compound & symmetry & system & functional & remark & result & measured \\
\hline
HfZr$_{3}$O$_{8}$ & I$\bar{4}$2m & under biaxial strain of -3.6% in the (001) plane & PBE0 & - & computed energy band gap 6.89 eV & - \\
AuCu$_{7}$O$_{4}$ & C2/m & - & PBE & - & average electron effective mass 1.36 mₑ & - \\
In$_{2}$GaAlO$_{6}$ & R3 & ε = +3% along [11$\bar{2}$0], all other strain components zero & HSE06@PBE & - & computed E$_{g}$ (direct) 3.508 eV & - \\
HfPtSe2Te2 & - & sheet & rSCAN & doubtful & electron affinity 4.79 eV & - \\
Fe$_{2}$Co$_{2}$PtNi & P4mm & under biaxial strain of +3.6% in the (001) plane & SevenNet-0 (machine-learned potential) & - & strain energy per atom 4.251 meV/atom; mean biaxial stress (tension positive) 1.170 GPa & - \\
In$_{2}$GaAl$_{3}$Sb$_{6}$ & Cm & - & PBE & - & density 4.784 g/cm^3; nearest-neighbor distance averaged over all atoms 2.722 angstrom; a 19.57 angstrom; b 4.499 angstrom; unit-cell edge length c 9.001 angstrom; angle between the a and c axes of the conventional cell 103.3 degrees & - \\
Ru$_{2}$NiSi$_{6}$ & I4/mmm & - & PET-OMat-S (machine-learned potential) & without LO-TO splitting & maximum zone-center phonon frequency (no LO-TO splitting) 335 cm^-1 & - \\
Ga$_{3}$B$_{3}$N$_{5}$As & P3m1 & under biaxial strain of -0.8% in the (0001) plane & PBEsol & doubtful & DOS near E$_{F}$ (about ±0.4 eV) 0.110 states/eV per atom & - \\
M'-YTaO$_{4}$ & P2/c & +3% (100) biaxial strain, out-of-plane dimension fixed & LDA & - & average electron effective mass 1.71 mₑ & - \\
Cs6CdZnBr10 & I-42m & - & PET-OMAD-S (machine-learned potential) & - & formation enthalpy -1.63 eV atom⁻¹ & - \\
Cs$_{2}$Li$_{3}$CrO$_{4}$ & Ibam & - & PBE+U & - & a 5.090 angstrom; b 10.44 angstrom; unit-cell edge length c 11.84 angstrom & - \\
InGaScAlS$_{6}$ & R3 & - & SevenNet-0 (machine-learned potential) & without LO-TO splitting & maximum zone-center phonon frequency (no LO-TO splitting) 340 cm^-1 & - \\
CdMnTi$_{2}$O$_{6}$ & R3 & - & PBE & - & V/N 11.5 Å³ per atom & - \\
PrSbTe & P4/nmm & - & PBE & - & net magnetization 0.65 μB per atom & - \\
MnFeNi$_{6}$ & Fm$\bar{3}$m & - & r2SCAN & - & net magnetization 1.34 μB per atom & - \\
Zn$_{2}$In$_{2}$O$_{5}$ & P6$_{3}$/mmc & - & PBEsol+D3 & - & formation enthalpy -1.66 eV atom⁻¹ & - \\
HfNbVIrO$_{8}$ & Pmmm & - & PET-OMat-S (machine-learned potential) & - & G$_{VRH}$ 85.74 GPa; Hill-averaged Young's modulus 226.8 GPa & - \\
BaPbZr2O6 & Pmm2 & - & PBEsol & - & average electron effective mass 0.68 mₑ & - \\
B1 NbC & - & - & PBEsol & - & V/N 11.0 Å³ per atom & volume = 11.16 Å³/atom (diffraction) \\
ZrGeSi4N8 & F-43m & - & PBEsol & - & static dielectric constant ε$_{0}$ 15.1 & - \\
CoPtSi$_{2}$Ge$_{2}$ & R$\bar{3}$m & - & PBE & - & computed energy band gap 0.00 eV & - \\
half-Heusler LiAlGe & - & - & PBEsol & - & incompressibility 60 GPa & - \\
Zn2As2O7 & C2/m & - & HSE06@PBE & - & computed E$_{g}$ (direct) 3.961 eV & - \\
wurtzite SiGe & P6$_{3}$mc & external pressure of 4 GPa & PET-OMat-S (machine-learned potential) & - & V/N 20.9 Å³ per atom & - \\
SnGe$_{3}$Se$_{3}$Te & Pm & - & SCAN & doubtful: it includes the strain energy of another functional's geometry & formation enthalpy -0.17 eV atom⁻¹ & - \\
GaS & R$\bar{3}$m & under biaxial strain of +1.2% in the (0001) plane & r2SCAN+rVV10 & without LO-TO splitting & maximum zone-center phonon frequency (no LO-TO splitting) 358 cm^-1 & GaS (3R rhombohedral R-3m): highest zone-centre phonon = 362 cm⁻¹ (film, Raman) \\
Hf$_{2}$NbTa$_{2}$C$_{5}$ & Imm2 & strained +1.5% in shear between [100] and [001] & r2SCAN & - & strain energy per atom 2.170 meV/atom; shearing stress 3.974 GPa & - \\
Cr$_{3}$MoN$_{2}$ & Imm2 & - & PBEsol & doubtful: it includes the strain energy of another functional's geometry & formation enthalpy -0.44 eV atom⁻¹ & - \\
AlScO$_{3}$ & Pm$\bar{3}$m & - & revPBE & - & elastic stiffness c44 121.5 GPa; Hill-averaged Poisson ratio 0.233; polycrystalline longitudinal sound velocity 9.408 km s⁻¹; transverse elastic wave velocity in the polycrystal 5.552 km s⁻¹; elastic-constant Debye temperature T$_{D}$ 854.1 K & AlScO3 (Pnma): longitudinal speed of sound = 9.25 km/s (polycrystal, bulk density 4.15 g/cm3); AlScO3 (perovskite, Pnma): transverse speed of sound = 5.72 km/s (isotropic aggregate value) \\
Fe$_{2}$CoNiB$_{4}$ & Pm & - & PBEsol & - & V/N 7.7 Å³ per atom & - \\
gray antimony (Sb) & - & external pressure of 4 GPa & PBEsol & - & ΔV/V$_{0}$ -7.262 % & - \\
YRe$_{2}$SiC & Cmcm & - & rSCAN & - & V/N 15.5 Å³ per atom & - \\